DFT results

Crystal, Symmetry, Case, Functional, Remark, Top optical phonon [cm⁻¹], experiment
MgWSe4, P2/c, -, DFT (LDA), without LO-TO splitting, 276, -
Mg3N2 (magnesium nitride), P6_3/mmc, -, DFT-r2SCAN, without LO-TO splitting, 688, -
CoCu2, P-62m, -, EAM (force field), without LO-TO splitting, 267, -
Ra2YMoO6, Fm-3m, -, DFT-r2SCAN, without LO-TO splitting, 750, -
CaZn3O4, P-4m2, -, MACE-MPA-0+D3(BJ) (machine-learned potential), without LO-TO splitting, 532, -
ZrWN2, P-6, -, PET-MAD-S 1.6 (machine-learned potential), without LO-TO splitting, 705, -
Be5STe4, R3m, +1% biaxial strain parallel to (10-10), DFT-PBEsol, without LO-TO splitting, 580, -
Mg3ZnSeTe3, Cm, "(100) in-plane biaxial strain of +1.5%, no out-of-plane cell relaxation", DFT-HSE06, without LO-TO splitting, 278, -
RaAg2Cl6, Immm, -, DFT-HSE06, doubtful: it relaxed to a cell whose proportions differ from the given one's by over 8%; without LO-TO splitting, 309, -
HgGeSb2, R-3m, on the lattice of InGeSb2, DFT-HSE06, without LO-TO splitting, 125, -
YGaF6, Fm-3m, -2% biaxial strain parallel to (001), DFT-PBEsol, without LO-TO splitting, 684, -
SrLa2Ga3, P4/mmm, -, DFT-PBEsol, without LO-TO splitting, 135, -
ScTaP2, R-3m, -, DFT-HSE06, without LO-TO splitting, 386, -
LiCaRuGa3, R3m, -1.5% biaxial strain parallel to (0001), DFT-r2SCAN, without LO-TO splitting, 338, -
Hg2Zn2Se3Te, Pm, cell parameters taken from Cd2Zn2Se3Te, DFT-r2SCAN, without LO-TO splitting, 209, -
PbReF6, R-3, -, DFT-HSE06, without LO-TO splitting, 640, -
Cs2CdZnF6, Fm-3m, -, DFT-r2SCAN, without LO-TO splitting, 453, -
Cs2ThBr5I, I4mm, -1.6% uniaxial strain along [100], PET-MAD-S 1.6 (machine-learned potential), without LO-TO splitting, 182, -
tetragonal TaNi3, -, -3.6% biaxial strain parallel to (001), EAM (force field), without LO-TO splitting, 304, -
Y6Al2O, Fm-3m, -, DFT-PBEsol, without LO-TO splitting, 385, -
In2AlGaS4, Cm, +0.5% biaxial strain in the (010) plane, DFT-r2SCAN, without LO-TO splitting, 462, -
LaTa2Ru3, P4/mmm, -, DFT-PBEsol, without LO-TO splitting, 221, -
orthorhombic CuGeO3, Pmma, -1.5% uniaxial strain along [010], CHGNet 0.3.0+D3(BJ) (machine-learned potential), not the ground state; without LO-TO splitting, 702, "unstrained CuGeO3 (orthorhombic, Pmma): highest zone-centre phonon 880 cm⁻¹ (powder, 300 K, FT-Raman spectroscopy)"
PdZrF6, R-3, -, DFT-PBEsol, without LO-TO splitting, 627, -
Zr5MoSi4, P4/m, -, DFT-PBEsol, without LO-TO splitting, 432, -
In3GaP3As, Pm, -, PET-MAD-S 1.6 (machine-learned potential), without LO-TO splitting, 341, -
LuCuGa, P6_3/mmc, -, PET-OMAD-S (machine-learned potential), without LO-TO splitting, 206, -
As2Se3 (arsenic selenide), P-3m1, +0.8% biaxial strain parallel to (0001), HSE06+D3, without LO-TO splitting, 266, -
Sn3GeO8, P-4m2, under 5 GPa pressure, DFT-PBEsol, without LO-TO splitting, 797, -
Rb2ZnSnTe4, I-42m, on the lattice of Rb2ZnGeTe4, PBE0, without LO-TO splitting, 208, -
IrSF, P3m1, -, r2SCAN+D3(BJ), without LO-TO splitting, 474, -
RbCl2F, P4/mmm, "+1% uniaxial strain along [100], other dimensions held", BEEF-vdW, without LO-TO splitting, 421, -